Calculations on CoGa4 in R-3m with DFT-r2SCAN yield a Co-3d N(E_F) per eV per Co atom of 0.64, a Ga-4s N(E_F) per eV per Ga atom of 0.040 and a Ga-4p N(E_F) per eV per Ga atom of 0.21.
With DFT-HSE06, we obtain for Rb5ErHfMo6O24 in R-3c (remark: 4f levels left out) a computed band gap of 5.35 eV.
With r²SCAN+rVV10, we obtain for CaPu2Te4 in I-42d a closest Ca–Te contact distance of 3.16 Å and a closest Pu–Te contact distance of 3.16 Å.
Calculations on Ca3YNi8 in R3m with DFT-r2SCAN yield an average QTAIM atomic volume of Ca of 12.4 Å^3, an average QTAIM atomic volume of Y of 14.8 Å^3 and an average QTAIM atomic volume of Ni of 16.1 Å^3.
Calculations on Au5ZnSb in P4/mmm with DFT-r2SCAN yield an imaginary part of the interband dielectric function at 0.5 eV of 121, an imaginary part of the interband dielectric function at 0.75 eV of 88, an imaginary part of the interband dielectric function at 1 eV of 39, an imaginary part of the interband dielectric function at 1.25 eV of 24, an imaginary part of the interband dielectric function at 1.5 eV of 15 and an imaginary part of the interband dielectric function at 2 eV of 12.
Calculations on aluminium orthophosphate tridymite in P63mc with DFT-r2SCAN yield an Al 3p orbital occupancy per atom of 0.7, an occupied Al 3p band center relative to the valence band maximum of -4.57 eV, a P 3p orbital occupancy per atom of 1.0, an occupied P 3p band center relative to the valence band maximum of -5.36 eV, an O 2p orbital occupancy per atom of 5.2 and an occupied O 2p band center relative to the valence band maximum of -2.84 eV.
With DFT-HSE06, we obtain for BaZn2As2 in Fddd a computed smallest direct gap of 0.72 eV and a computed electronic band gap E_g with SOC included of 0.66 eV. Measurements on BaZn2As2 (tetragonal ThCr2Si2-type (beta), I4/mmm) find a band gap of 0.23 eV (ceramic, four-probe dc conductivity).
With DFT-r2SCAN, we obtain for Ir-193 Mossbauer data on Y2TiIr3 in P63/mmc an isomer shift at Ir nuclei with respect to a metallic Ir absorber of 1.28 mm/s.
With DFT-r2SCAN, we obtain for PbZn4SiTeO10 in Pnma an average Bader charge of Pb of 1.47 e, an average Bader charge of Zn of 1.36 e, an average Bader charge of Si of 3.30 e, an average Bader charge of Te of 3.45 e and an average Bader charge of O of -1.37 e.
With DFT-r2SCAN, we obtain for NbCo4Au in F-43m a bare Drude plasma energy of 3.10 eV, a −Re(ε)/Im(ε) at a wavelength of 633 nm of 0.10, a solar absorptance of an opaque sample of 39 %, a daylight transmittance of a 10 nm film of 19 % and an average interband contribution to Im(ε) in the 800–2500 nm range of 49.
Calculations on BaAgAu in P-6m2 with DFT-r2SCAN yield a closest Ag–Au contact distance of 2.79 Å and a closest Ba–Ag contact distance of 3.52 Å.
With DFT-r2SCAN, we obtain for HfTa3Mn8 in P3m1 an electric field gradient (EFG) V_zz at hafnium nuclei of -7.65 ×10²¹ V/m², an EFG asymmetry (Hf) of 0.81, an absolute value of eQV_zz/h at the hafnium nucleus of 623 MHz and a frequency of the uppermost Hf NQR line of 124 MHz.